First-principles data

vdW-DF-cx predicts that a (010) thin film of PdNiSn (thickness ≈ 9 Å, indices referred to the ordered cell) has a density of states within about 0.2 eV of the Fermi energy of 0.598 states/eV per atom. MACE-MPA-0 (machine-learned potential) gives La$_{2}$Fe$_{4}$AsPN$_{2}$ (Amm2, no. 38) a Hill-averaged shear modulus G$_{H}$ of 50.53 GPa, an isotropic Young's modulus in the Voigt–Reuss–Hill (VRH) scheme of 127.4 GPa, a maximum phonon frequency at Γ (simulation cell) of 439.1 1/cm, a ν$_{H}$ of 0.261, an aggregate compressional wave velocity V$_{P}$ of 4.554 km/s and a transverse elastic wave velocity in the polycrystal of 2.591 km/s. vdW-DF-cx predicts that a neutral Li-on-Co antisite in LiCo2O4 (Fd-3m) (28-atom cell) has a density of states within about 0.4 eV of the Fermi energy of 0.691 states/eV per atom, a spin polarization P close to the Fermi level of -51.61 %, a net spin magnetisation per cell of 5.343 Bohr magnetons and a maximum spin magnetic moment on a single atom of 0.612 Bohr magnetons. LDA predicts that a Sn dopant on a Te site (Sn$_{\mathrm{Te}}$) in cubic ZnTe (substituted fraction x = 1/16) (remark: doubtful) has a computed widest DOS gap near the Fermi level E$_{F}$ of 0.775 eV. Experimentally, undoped ZnTe (F-43m) has a band gap of 2.39 eV (2 K). HSE06 gives the neutral Al vacancy (V$_{\mathrm{Al}}$) (site 6 of 6) in ordered Ga$_{0.25}$Al$_{0.75}$As (P3m1, no. 156) (supercell of 64 atoms) (remark: doubtful: the moment doesn't fit the electron count, so bands are partly filled on this k-mesh) a computed widest DOS gap near the Fermi level E$_{F}$ of 0.921 eV, a computed E$_{LUMO}$ − E$_{HOMO}$ of 0.000 eV, a net spin magnetisation per cell of 1.5 Bohr magnetons and a maximum spin magnetic moment on a single atom of 0.297 Bohr magnetons. Experimentally, undoped Ga0.25Al0.75As (alloy, F-43m) has a band gap of 2.0 eV (300 K, indirect, Schottky barrier photoresponse). SevenNet-l3i5 (machine-learned potential) predicts that V$_{10}$Mn (C2/m, no. 12) has a K$_{0}$ of 181 GPa. BEEF-vdW predicts that a (010)-oriented surface of Sc$_{2}$Te$_{3}$ (Immm, no. 71) (11.5 Å thick film) has an E$_{vac}$ − E$_{CBM}$ of 4.66 eV. HSE06 gives a (11$\bar{2}$0)-oriented surface of ordered Rb$_{0.5}$K$_{0.5}$AgTe (P$\bar{3}$m1, no. 164) (11.8 Å thick film) an ionization potential (IP) of 4.79 eV. r2SCAN predicts that an In dopant on a Mg site (In$_{\mathrm{Mg}}$) in ordered MgSn$_{0.5}$Ge$_{0.5}$N$_{2}$ (Pmn2$_{1}$, no. 31) (substituted fraction x = 1/8) has a length of lattice vector a of 6.623 Å, a unit-cell parameter b of 5.873 Å, a c-axis lattice parameter of 5.371 Å, an average distance from the dopant site to its 4 nearest neighbors of 2.158 Å and a ΔV/V (per-atom volumes) of 2.471 %. HSE06 predicts that Ag$_{2}$Cu$_{7}$ (I4/mmm, no. 139) has a density of states within about 0.2 eV of the Fermi energy of 0.232 states/eV per atom. vdW-DF3-opt2 gives a two-dimensional (2D) nanosheet of ordered Hf$_{0.8}$Zr$_{0.2}$S$_{0.2}$Te$_{1.8}$ (Cm, no. 8) (layer count 1) a density of states within about 0.2 eV of the Fermi energy of 0.211 states/eV per atom. HISS predicts that a (110)-oriented surface of Pd$_{3}$InSn$_{2}$ (Cmcm, no. 63) (12.2 Å thick film) has a computed VBM–CBM gap of 0.00 eV.